Formula  Space group  Case  measured  Method  Remark  Result
BiNi2  Fd-3m  -  -  SevenNet-0 (machine-learned potential)  -  enthalpy of formation 0.21 eV per atom
V2WTi2  R-3m  -  -  HSE06  -  computed electronic band gap 0.00 eV
HfTaS2Se2  P2/m  -  -  HSE06+D3(BJ)  -  average volume per atom 20.6 Å³/atom
In4CuAu  P4/mmm  +1% biaxial strain in the (110) plane, other dimensions held  -  PBEsol  -  lowest zone-center optical phonon frequency (negative if imaginary) 64.80 cm^-1
BiCd2NaKAs  Imm2  -  -  PBEsol  -  polycrystalline shear wave velocity 1.415 km/s; Debye temperature derived from elastic moduli 154.2 K
CuAl3As2Se2  P-4m2  -  -  r²SCAN  -  cell length a 3.974 angstrom; lattice parameter c 11.26 angstrom; mass density 4.221 g/cm3; mean distance to the closest neighbouring atom 2.431 angstrom
ordered HgSe0.6Te0.4  C2/m  -  -  PBEsol  -  average volume per atom 24.6 Å³/atom
RbCsGeCl4  I4mm  +2% uniaxial strain along [110], other dimensions held  -  HSE06  -  mean distance to the closest neighbouring atom 2.855 angstrom; minimum distance from Ge to its nearest neighbors 2.498 angstrom; longest Ge bond length in the first coordination shell 2.896 angstrom
CdMgB4C4  P2/m  -  -  HSE06  -  electron effective mass 0.52 m₀
NbSiAs  P4/nmm  -1% biaxial strain in the (110) plane  unstrained NbSiAs (P4/nmm): band gap 0 eV (a metal, no gap)  HSE03  -  computed electronic band gap 0.00 eV
alpha-GaCuO2  -  at 10 GPa  GaCuO2 (rhombohedral delafossite, R-3m) at ambient pressure: highest zone-centre phonon 729 cm⁻¹ (Raman spectroscopy)  r²SCAN  without LO-TO splitting  highest Γ-point phonon frequency 773 cm^-1
Mg2HfTiN4  P2/m  +1.5% uniaxial strain along [001]  -  r²SCAN  -  energy difference ΔE with respect to the unstrained lattice 3.131 meV atom⁻¹; σ (uniaxial, tension positive) 6.512 GPa